Calculated properties

crystal; symmetry; system; theory; remark; result; lab value
PdNi3Ge2Si2; Pm; -; PBE; -; density of states within about 0.2 eV of the Fermi energy 0.313 states/eV per atom; -
HfSiO4; Cmmm; -; PBE0@PBE; -; calculated energy band gap 4.44 eV; HfSiO4 (amorphous): band gap 6.0 eV
L10 NiFe; -; ε_[001] = +0.75%, uniaxial; LDA; -; "density of states within about 0.2 eV of the Fermi energy 0.700 states/eV per atom; Fermi-surface average of v_F 4.111 10⁵ m/s; spin polarisation near the Fermi level -32.34 %; maximum local spin moment 2.550 μB"; unstrained NiFe (alloy, Fm-3m): ordered moment 2.6 μB (for Fe, neutron diffuse scattering)
Hg4SeTe3; P-43m; -3.6% uniaxial strain along [111]; PBE; doubtful; longest Se–neighbour distance in the first coordination sphere 2.777 angstrom; -